| Compound | Space group | System | Method | Result | measured |
|---|---|---|---|---|---|
| K2TlAsI6 | R3 | - | DSH | calculated smallest direct gap 2.276 eV | - |
| monoclinic SrOBr | No. 12 | - | HSE06+D3 | calculated smallest direct gap 5.065 eV | - |
| tetragonal CuBS2 | No. 122 | uniaxially strained by +4.5% along [001] | HSE06 | calculated smallest direct gap 3.156 eV | CuBS2 (I-42d): optical gap 3.61 eV (at an unstated temperature, by diffuse reflectance, on a powder) |
| rhombohedral Mg2Ga3AlO8 | No. 160 | - | DD-r2SCANH | calculated smallest direct gap 6.610 eV | - |
| triclinic BaCaGe4S10 | No. 1 | - | HSE06 | calculated smallest direct gap 1.767 eV | - |
| tetragonal MgZnSSe | No. 115 | +3% biaxial strain parallel to (001), zero out-of-plane strain | PBEsol | calculated smallest direct gap 1.834 eV | - |
| tetragonal LuSc3S4F4 | No. 107 | under biaxial strain of +2.25% in the (110) plane | HISS+SOC | calculated smallest direct gap 2.057 eV; energy relative to the unstrained cell 7.663 meV/atom; mean in-plane stress, positive in tension 3.554 GPa | - |
| MgScIrGe | F-43m | - | PBEsol | calculated smallest direct gap 0.667 eV | - |